formula	symmetry	system	method	remark	result	measured
ZrO2	P42/nmc	-	optB88-vdW	doubtful	hole effective mass m$_h$* harmonically averaged over directions 1.555 mₑ	-
SnSi$_5$C$_6$	P3m1, no. 156	+3% uniaxial strain along [11-20]	HSE06@PBE	-	calculated electronic band gap 1.29 eV	-
Li$_6$SiWS$_8$	P$\bar{4}$2m, no. 111	-	PBEsol	doubtful: it includes the strain energy of another functional's geometry	E$_f$ -0.95 eV/atom	-
Pb2HfTiO6	Pmm2	-	r2SCAN	-	calculated smallest direct gap 2.742 eV	-
ZnMn$_2$S$_3$	Immm, no. 71	+4.5% uniaxial strain along [001]	SCAN	not the ground state	magnetic moment per atom 1.65 μ_B/atom	-
HfZrO4	P-4m2	-	PBEsol	-	calculated electronic band gap 4.28 eV	-
SnHfSe$_4$	-	nanosheet	r2SCAN	without LO-TO splitting	highest Γ-point phonon frequency 243 1/cm	-
HgZn2SeTe2	P3m1	+3% biaxial strain in the (10-10) plane	r2SCAN	without LO-TO splitting	highest Γ-point phonon frequency 199 1/cm	-
CuBaB$_2$O$_5$	C2, no. 5	+4.5% biaxial strain in the (001) plane	PBE	-	cell parameter a 6.786 Å; b-axis lattice constant 9.670 Å; c lattice constant 3.911 Å; crystallographic density D$_x$ 3.946 g/cm³; mean distance to the closest neighbouring atom 1.597 Å; shortest Cu–neighbor distance in the first coordination shell 1.984 Å	CuBaB2O5 (C2): a = 6.485, b = 9.165, c = 3.971 Å (on the paper's own axes)
CdAu$_4$K$_2$S$_4$	Ibam, no. 72	-	PBE	-	cell parameter a 7.086 Å; b-axis lattice constant 10.90 Å; c lattice constant 14.83 Å; crystallographic density D$_x$ 6.414 g/cm³; mean distance to the closest neighbouring atom 2.537 Å; shortest S–neighbor distance in the first coordination shell 2.327 Å	a = 6.973, b = 10.568, c = 14.69 Å (diffraction, on the paper's own axes)
CuNa$_2$ClBr$_2$	P3m1, no. 156	-	PET-OMAD-S (machine-learned potential)	-	cell volume per atom 21.9 Å³/atom	-
CuLi2F3	Immm	at 4.5 GPa	PBEsol	-	cell volume per atom 8.9 Å³/atom	-